crystal; symmetry; case; functional; remark; result; experimental value
IrNiSb; P4/nmm; -; DFT-PBEsol; -; volume 15 Å³/atom; -
4H-silver; -; +2% biaxial strain in the (0001) plane; DFT-HSE06; -; calculated band gap 0.0 eV; unstrained Ag (Fm-3m): band gap = 0 eV (a metal, no gap)
Hf4GaSi; I422; -; BEEF-vdW; -; density of states within about 0.2 eV of the Fermi level 0.729 states/eV per atom; -
Cd4Co; I4/m; +1.5% biaxial strain in the (001) plane; DFT-PBEsol; -; "density of states within about 0.2 eV of the Fermi level 0.484 states/eV per atom; energy relative to the unstrained cell 1.778 meV/atom; mean in-plane stress, positive in tension 0.997 GPa"; -
TiGaSb; No. 129; -; DFT-HSE06; -; density of states within about 0.4 eV of the Fermi level 0.629 states/eV per atom; -
InMoO4F; No. 12; -; DFT-r2SCAN; -; static permittivity 6; -
Sc3GaN4; No. 65; -1% biaxial strain in the (010) plane; DFT-r2SCAN; -; "lattice constant a 6.171 Å; lattice constant b 9.081 Å; lattice constant c 3.111 Å; density 4.965 g/cm³; mean distance to the nearest neighbour 2.176 Å; shortest distance from Ga to its first shell of neighbours 2.141 Å"; -
Bi3AlS6; No. 160; -; r2SCAN+D3(BJ); doubtful; mean electron mass 0.34 m_e; -
RbVTe3; No. 20; -; DFT-r2SCAN; -; "density of states within about 0.2 eV of the Fermi level 0.237 states/eV per atom; shear modulus (Hill average) 8.93 GPa; Young's modulus (Hill average) 23.14 GPa; Poisson's ratio (Hill average) 0.295; longitudinal speed of sound in a polycrystal 2.428 km/s; transverse speed of sound in a polycrystal 1.309 km/s"; -
AgNi2VS4; No. 111; -; DFT (LDA); -; net moment 0.2 μB/atom; -
NbAl2; P2/m; -; DFT (LDA); -; density of states within about 0.2 eV of the Fermi level 0.498 states/eV per atom; -
fcc platinum; -; +1.5% biaxial strain in the (111) plane; DFT-r2SCAN; -; phonon-limited resistivity at 300 K 10 μΩ cm; unstrained Pt (Fm-3m): resistivity = 10.5 μΩ cm (polycrystal, 293 K, handbook value)
CuAuZnGeTe4; No. 82; -; DFT-r2SCAN; -; "density 6.605 g/cm³; mean distance to the nearest neighbour 2.617 Å; lattice constant a 6.105 Å; lattice constant c 12.26 Å; mean distance from the Te site to its 4 nearest neighbours 2.648 Å"; -
Co3Si; P63/mmc; -; DFT-PBEsol; -; lowest optical phonon at the zone centre (negative if imaginary) 52.64 cm⁻¹; -
Hf4S5Te3; No. 6; -0.8% uniaxial strain along [100]; DFT (LDA); -; density of states within about 0.4 eV of the Fermi level 0.157 states/eV per atom; -
Ta3Mo2; I4/mmm; -; PET-OMat-S (machine-learned potential); -; bulk modulus 215 GPa; -
beta-cristobalite silica; No. 122; +1% uniaxial strain along [110]; r2SCAN+rVV10; -; calculated band gap 6.5 eV; unstrained SiO2 (amorphous): band gap = 8.9 eV (approximate)
Zn3CdO2S2; No. 5; +3% biaxial strain in the (001) plane, other dimensions held; DFT-PBEsol; without LO-TO splitting; top optical phonon 414 cm-1; -
Mg3Hg2ZnSe6; No. 156; -; DFT-HSE06; -; calculated band gap 1.0 eV; -
CsSbTe2; R-3m; -; DFT-PBEsol; -; "elastic constant C33 52.84 GPa; elastic constant C44 19.47 GPa; Poisson's ratio (Hill average) 0.266; longitudinal speed of sound in a polycrystal 2.965 km/s; transverse speed of sound in a polycrystal 1.673 km/s; elastic Debye temperature 164.8 K"; -
In2GeI4; No. 12; -; MACE-MPA-0 (machine-learned potential); -; lowest optical phonon at the zone centre (negative if imaginary) 17.72 cm⁻¹; -
Rb2TeBr4I2; C2/m; -; DFT-HSE06; -; calculated band gap 2.2 eV; -
SrAl4O7 (strontium dialuminate); No. 15; +2% uniaxial strain along [010]; DFT-PBEsol; without LO-TO splitting; top optical phonon 919 cm-1; -
Na3ZnF6; No. 146; -; r2SCAN+SOC; doubtful: the average over energy may be far from the value at the Fermi level itself, and can even change the other way; density of states within about 0.2 eV of the Fermi level 1.011 states/eV per atom; -
VZn2Ga; No. 123; -; DFT-r2SCAN; -; volume 14 Å³/atom; -
In2GaAl2P5; No. 119; -; DFT-HSE06; -; calculated smallest direct gap 2.224 eV; -
chalcopyrite ZnGeAs2; I-42d; -; DFT-PBEsol; -; energy of formation -0.1 eV/atom; formation enthalpy = -73.2 kJ/mol
Cu2Pb3GeAs6; No. 1; -; DFT-PBEsol; -; volume 26 Å³/atom; -
KCuTe; No. 63; -; DFT (LDA); -; mean electron mass 0.49 m_e; -
Ni7Ge; Fm-3m; -; optB88-vdW; -; net moment 0.3 μB/atom; -
NaBSiS4; No. 82; -; DFT (LDA); -; volume 19 Å³/atom; -
BeAg2GeTe4; No. 121; -; DFT (LDA); -; density of states within about 0.2 eV of the Fermi level 0.284 states/eV per atom; -